CoO$_{5}$Sr$_{4}$ [#63]
functional: r2SCAN
atomic volume: 16 A^3/atom

GdMn$_{2}$Na$_{3}$O$_{6}$ [#12]
functional: r2SCAN+U+rVV10
atomic volume: 12 A^3/atom

AsFeO$_{4}$ [#20]
functional: r2SCAN+U
atomic volume: 16 A^3/atom
experiment: AsFeO4 (P21/c): volume 12.36 Å³/atom (diffraction)

Cl$_{9}$Cu$_{3}$Mo$_{2}$ [#1]
functional: r2SCAN+rVV10
atomic volume: 21 A^3/atom

YBO2Se [Cmc21]
functional: PBE
atomic volume: 20 A^3/atom

CaHfO$_{6}$Sc$_{2}$ [#146]
functional: r2SCAN
atomic volume: 12 A^3/atom

AgBaMnO$_{8}$V$_{2}$ [#8]
functional: r2SCAN+U
atomic volume: 15 A^3/atom

GePO2F5 [I212121]
functional: r2SCAN
atomic volume: 13 A^3/atom

MgSe$_{3}$Sn [#136]
functional: r2SCAN+rVV10
atomic volume: 30 A^3/atom

Br$_{6}$CaCs$_{2}$La [#160]
functional: r2SCAN
atomic volume: 39 A^3/atom

N$_{8}$Na$_{5}$ [#139]
functional: r2SCAN
atomic volume: 14 A^3/atom

H$_{2}$MgO$_{4}$Pt [#6]
functional: HSE06+D3
atomic volume: 8 A^3/atom

NiTe$_{2}$ [#166]
functional: r2SCAN
atomic volume: 26 A^3/atom
experiment: NiTe2 (P-3m1): volume 22.94 Å³/atom (diffraction)

F$_{3}$MnNa [#146]
functional: r2SCAN
atomic volume: 13 A^3/atom
experiment: F3MnNa (Pnma): volume 12.76 Å³/atom (diffraction)

orthorhombic GeN$_{2}$Zn [#33]
functional: PBE
atomic volume: 12 A^3/atom
experiment: volume 11.40 Å³/atom (diffraction)

EuN2OW [P4/mmm]
functional: r2SCAN
atomic volume: 12 A^3/atom

zinc blende AsB
functional: HSE06
atomic volume: 14 A^3/atom
experiment: volume 13.63 Å³/atom (diffraction)

LiSbSr [#216]
functional: r2SCAN
atomic volume: 34 A^3/atom
experiment: LiSbSr (Pnma): volume 27.29 Å³/atom (diffraction)

Ba4Cu3ReO12 [R-3m]
functional: r2SCAN
atomic volume: 13 A^3/atom

Cl$_{6}$H$_{8}$N$_{2}$Re [#225]
functional: r2SCAN+rVV10
atomic volume: 14 A^3/atom

InY$_{2}$ [#62]
functional: PBE
atomic volume: 29 A^3/atom
experiment: InY2 (P63/mmc): volume 28.26 Å³/atom (diffraction)

GdZnBr5 [I-4]
functional: r2SCAN
atomic volume: 32 A^3/atom

CdFe$_{2}$O$_{6}$Sr [#4]
functional: r2SCAN
atomic volume: 11 A^3/atom

F$_{2}$ORu [#15]
functional: r2SCAN
atomic volume: 12 A^3/atom

rutile SnO2 [P42/mnm]
functional: PBE
atomic volume: 13 A^3/atom
experiment: volume 11.91 Å³/atom (diffraction)

GdOsSi [P4/nmm]
functional: r2SCAN
atomic volume: 20 A^3/atom

1T-PdSe$_{2}$ [#164]
functional: rev-vdW-DF2
atomic volume: 20 A^3/atom
experiment: PdSe2 (Pbca): volume 21.20 Å³/atom (diffraction)

Ge$_{2}$Rb [#194]
functional: r2SCAN
atomic volume: 29 A^3/atom

F$_{3}$Mn [#15]
functional: HSE06
atomic volume: 14 A^3/atom
experiment: volume 12.55 Å³/atom (diffraction)

F$_{6}$K$_{2}$NiPd [#225]
functional: PBE
atomic volume: 15 A^3/atom

Na2BeGe3 [Pmmn]
functional: r2SCAN+rVV10
atomic volume: 21 A^3/atom

CoMn$_{2}$O$_{4}$ [#10]
functional: r2SCAN+rVV10
atomic volume: 11 A^3/atom